First-principles data

Calculations on Pb3ZrTi2O9 (Cmmm, orthorhombic) (at 2.5 GPa) with r2SCAN meta-GGA yield a volume of 12.8 Å³/atom.
Experimentally, PbTe (Fm-3m) has a volume of 33.61 Å³/atom (298 K, diffraction). Calculations on altaite (PbTe) with DFT (PBEsol) yield a volume of 33.3 Å³/atom.
In experiments on In2Ge2O7 (C2/m), the volume is 12.54 Å³/atom (diffraction). Calculations on thortveitite-type In2Ge2O7 with PET-OMat-S (machine-learned potential) yield a volume of 13.5 Å³/atom.
With CHGNet 0.3.0 (machine-learned potential), we obtain for HfTiNb2C2N2 (P3m1, trigonal) (+1% uniaxial strain along [11-20]) a volume of 11.1 Å³/atom.
Experimentally, NiWO4 (P2/c) has a volume of 10.65 Å³/atom (diffraction). With rev-vdW-DF2, we obtain for NiWO4 (Cmmm, orthorhombic) (spins alternating (001) planes) a volume of 10.6 Å³/atom.
With vdW-DF2, we obtain for CoZrH3 (Cmcm, orthorhombic) (spins alternating (001) planes) a volume of 8.5 Å³/atom.
Calculations on VMoN2 (P6_3/mmc, hexagonal) with DFT-LDA yield a volume of 9.0 Å³/atom.
When unstrained ReO3 (Pm-3m) is measured, the volume is 13.02 Å³/atom (diffraction). Calculations on ReO3 (P6322) (-3% biaxial strain in the (0001) plane) with DFT (PBEsol) yield a volume of 10.9 Å³/atom.
Calculations on BaSr2MgSi2O8 (P-3m1, trigonal) with DFT (PBE) yield a volume of 13.5 Å³/atom.
Calculations on ZnSbAsO (P4/nmm, tetragonal) (at 12 GPa) with DFT-LDA yield a volume of 14.8 Å³/atom.
Calculations on Bi3AsO7 (P-1, triclinic) (+1% biaxial strain in the (001) plane) with SevenNet-l3i5 (machine-learned potential) yield a volume of 14.8 Å³/atom.
Calculations on SnSi3 (Fmm2) with DFT (PBE) yield a volume of 25.3 Å³/atom.
With GFN1-xTB (tight binding), we obtain for W7Mo (C2/m) (+0.8% uniaxial strain along [010]) a volume of 17.3 Å³/atom.
With DFT (PBEsol), we obtain for MoSe2 (Pa-3, cubic) a volume of 19.8 Å³/atom.
Experiment gives MnS (Fm-3m) a volume of 17.82 Å³/atom (diffraction). Calculations on alpha-MnS (Fm-3m, cubic) with DFT (PBE) (remark: not the ground state) yield a volume of 16.7 Å³/atom.
Measurements on unstrained ZnS (F-43m) find a volume of 19.78 Å³/atom (diffraction). With PBEsol+D3(BJ), we obtain for sphalerite (ZnS) (-0.75% biaxial strain in the (110) plane) a volume of 18.9 Å³/atom.
With PET-MAD-S 1.6 (machine-learned potential), we obtain for Zr2NiZnGe2 (Immm, orthorhombic) a volume of 16.4 Å³/atom.
Calculations on AgCu2In (F-43m, cubic) (at 6 GPa) with DFT (PBEsol) yield a volume of 14.5 Å³/atom.
Calculations on Sc3In3GaN7 (R3m) with DFT (PBEsol) yield a volume of 11.5 Å³/atom.
Calculations on TaMnPtAl (F-43m, cubic) with DFT-LDA yield a volume of 14.0 Å³/atom.
With r2SCAN meta-GGA, we obtain for Ni4GeSi3 (R3, rhombohedral) (-0.5% biaxial strain in the (11-20) plane) a volume of 11.5 Å³/atom.
Calculations on HfZrO4 (Pc, monoclinic) (-0.8% biaxial strain in the (001) plane) with r2SCAN meta-GGA yield a volume of 11.1 Å³/atom.
Calculations on GaSbP2 (P-4m2, tetragonal) with DFT (PBE) yield a volume of 25.5 Å³/atom.
With DFT (PBEsol), we obtain for Fe2Co4InSi (R-3m) a volume of 11.7 Å³/atom.
With DFT-LDA, we obtain for NiCuAl4 (P4/mmm, tetragonal) a volume of 15.0 Å³/atom.
With MACE-MPA-0 (machine-learned potential), we obtain for SrMnIn2 (I4/mmm) (remark: not the ground state) a volume of 26.8 Å³/atom.
With PBE+D3(BJ), we obtain for MoSSe (P3m1, trigonal) a volume of 18.4 Å³/atom.
With DFT (PBEsol), we obtain for TiHfC2 (R-3m) a volume of 11.1 Å³/atom.
Measurements on Ni (Fm-3m) find a volume of 10.94 Å³/atom (diffraction). With DFT (PBE), we obtain for fcc Ni a volume of 10.9 Å³/atom.
With DFT (PBE), we obtain for MnGe4Se2Te3 (I4mm) (-1% uniaxial strain along [001]) a volume of 24.9 Å³/atom.
As measured, YAs (Fm-3m) at ambient pressure has a volume of 24.21 Å³/atom (diffraction). Calculations on B1 YAs (at 3 GPa) with PET-OMAD-S (machine-learned potential) yield a volume of 22.9 Å³/atom.
Calculations on SrV2As2O10 (Fdd2, orthorhombic) with PBE+U yield a volume of 13.0 Å³/atom.